First-principles data

| Crystal | Symmetry | Case | Functional | Remark | Volume per atom [Å^3/atom] | experiment |
|---|---|---|---|---|---|---|
| indium gallium aluminum phosphide In2GaAlP4 | No. 115 | - | PBEsol | - | 22.7 | - |
| lead bismuth niobium oxide Pb2BiNbO6 | No. 38 | biaxial ε_∥ = -3%, (010) plane | RPBE | doubtful: it relaxed to a cell whose proportions differ from the given one's by over 8% | 18.8 | - |
| Mg5ZnO6 | C2/m | -1% biaxial strain in the (001) plane | rigid-ion Morse (force field) | - | 9.3 | - |
| scandium yttrium nitride ScYN2 | No. 166 | - | PBEsol | - | 12.7 | - |
| Co2PBr | No. 187 | - | r2SCAN | - | 14.2 | - |
| barium calcium fluoride BaCaF4 | No. 123 | - | PBE | - | 17.0 | - |
| TaWS2Se2 | No. 156 | - | PBE+D3(BJ) | - | 19.3 | - |
| Fe2Pt3 intermetallic | No. 166 | biaxial ε_∥ = -0.5%, (0001) plane | EAM (force field) | - | 13.5 | - |
| SrPd intermetallic | No. 63 | - | r2SCAN | - | 27.3 | - |
| Ti | P6/mmm | - | PBEsol | - | 16.4 | Ti (P63/mmc): volume = 17.66 Å³/atom (diffraction) |
| barium strontium oxide BaSrO2 | No. 166 | - | MACE-MPA-0 (machine-learned potential) | - | 28.8 | - |
| titanium niobium aluminum carbide TiNbAlC | No. 187 | - | PBEsol | - | 13.9 | - |